Computed values

Q: What does r2SCAN meta-GGA give for HgO12Si6 (space group Cmc2_1)?
A: The enthalpy of formation is -2.84 eV/atom.

Task: estimate the r2SCAN+D4 result for Te2Zr (space group P-31c).
Answer: enthalpy of formation -1.04 eV/atom
When Te2Zr (P-3m1) is measured, the formation enthalpy is -294.1 kJ/mol (powder, 298.15 K, fluorine combustion calorimetry).

Q: What does r2SCAN meta-GGA give for Cl6GdLa17O24 (space group P2/m)?
A: The enthalpy of formation is -3.55 eV/atom.

Task: estimate the r2SCAN meta-GGA result for Ga2IrRu (space group P4/mmm).
Answer: enthalpy of formation -0.44 eV/atom

Q: What does r2SCAN+rVV10 give for Sc2O2Se (space group P63/mmc)?
A: The enthalpy of formation is -3.28 eV/atom.

Q: What does r2SCAN meta-GGA give for Fe7Rh6 (space group R-3)?
A: The enthalpy of formation is -0.05 eV/atom.

Task: estimate the r2SCAN+rVV10 result for Ba11Bi4Te5 (space group Cc).
Answer: enthalpy of formation -1.62 eV/atom

Task: estimate the DFT (PBEsol) result for Ba3Ga3VSi2O14 (space group P321).
Answer: enthalpy of formation -2.62 eV/atom

Q: What does r2SCAN meta-GGA give for ordered NiGe0.25Si0.75 (space group P2_1/m)?
A: The enthalpy of formation is -0.41 eV/atom.

Q: What does r2SCAN meta-GGA give for ClF3Sn (space group I4_1/a)?
A: The enthalpy of formation is -2.22 eV/atom.

Q: What does r2SCAN meta-GGA give for AlRu4ScSiTi (space group P4/mmm)?
A: The enthalpy of formation is -0.77 eV/atom.

Task: estimate the r2SCAN+U result for Ni4GeO6 (space group C2/m).
Answer: enthalpy of formation -1.39 eV/atom

Task: estimate the r2SCAN meta-GGA result for Ba6CdNi2W3O18 (space group P-3m1).
Answer: enthalpy of formation -2.62 eV/atom

Q: What does r2SCAN meta-GGA give for double perovskite La2NaO6Ta?
A: The enthalpy of formation is -3.35 eV/atom.

Q: What does r2SCAN meta-GGA give for ordered In0.5Ga0.5F2 (space group Pnma)?
A: The enthalpy of formation is -2.56 eV/atom.

Task: estimate the r2SCAN meta-GGA result for As2CsRu2 (space group I4/mmm).
Answer: enthalpy of formation -0.49 eV/atom

Task: estimate the r2SCAN meta-GGA result for Al2Si3Tb2 (space group R-3m).
Answer: enthalpy of formation -0.52 eV/atom

Q: What does r2SCANh give for Cd15Ge16N32Sn (space group P1)?
A: The enthalpy of formation is -0.08 eV/atom.

Task: estimate the r2SCAN meta-GGA result for InNaS2 (space group R-3m).
Answer: enthalpy of formation -1.11 eV/atom

Q: What does r2SCAN+U give for double perovskite MnNiO6Sm2?
A: The enthalpy of formation is -2.84 eV/atom.

Task: estimate the DFT (PBEsol) result for CuAu5As (space group P4/mmm).
Answer: enthalpy of formation 0.09 eV/atom

Task: estimate the r2SCAN+rVV10 result for P2SnZn (space group R-3m).
Answer: enthalpy of formation -0.14 eV/atom
Measurements on P2SnZn (I-42d) find a formation enthalpy of -86.6 kJ/mol.

Q: What does r2SCAN meta-GGA give for Ga3Zr (space group Pm-3m)?
A: The enthalpy of formation is -0.48 eV/atom.

Task: estimate the r2SCAN+rVV10 result for AgAlAs2Li2 (space group P4_2/nnm).
Answer: enthalpy of formation -0.41 eV/atom

Q: What does r2SCAN+rVV10 give for AgCuMgSiTe4 (space group I-4)?
A: The enthalpy of formation is -0.30 eV/atom.

Task: estimate the r2SCAN meta-GGA result for Fe2Pd7 (space group C2/m).
Answer: enthalpy of formation -0.15 eV/atom

Task: estimate the r2SCAN meta-GGA result for Ru3Zn2Si2 (space group I4/mmm).
Answer: enthalpy of formation -0.44 eV/atom

Task: estimate the PBE0 result for Ag2CsI3 (space group Pnma).
Answer: enthalpy of formation -0.87 eV/atom

Task: estimate the r2SCAN meta-GGA result for K2O9Os2 (space group C2/c).
Answer: enthalpy of formation -1.31 eV/atom

Task: estimate the r2SCAN+rVV10 result for C4MgOSi4 (space group P3m1).
Answer: enthalpy of formation -0.84 eV/atom

Q: What does r2SCAN meta-GGA give for AlC2GaMn4 (space group P-6m2)?
A: The enthalpy of formation is -0.18 eV/atom.

Q: What does r2SCAN+U give for Al3O6V (space group Pc)?
A: The enthalpy of formation is -3.14 eV/atom.